Simulation summary

| crystal | symmetry | system | method | remark | result | measured |
|---|---|---|---|---|---|---|
| CrN₂W₂Zr | P4mm | - | MACE-MPA-0 (machine-learned potential) | - | elastic constant C44 87.66 GPa; Poisson's ratio (Hill average) 0.342; longitudinal speed of sound in a polycrystal 5.901 km/s; transverse speed of sound in a polycrystal 2.894 km/s; elastic Debye temperature 421.2 K | - |
| P | Pa-3 | P = 1.5 GPa | LDA | - | volume 13.9 Å³/atom | P (Cmce) at ambient pressure: volume = 19.03 Å³/atom (293 K, diffraction) |
| Ag₂S₂SiTe₂Zn | C2 | - | SG4 | doubtful: it includes the strain energy of another functional's geometry | energy of formation -0.19 eV/atom | - |
| O₃SSr₄ | P-43m | - | B1WC | - | theoretical smallest direct gap 3.680 eV | - |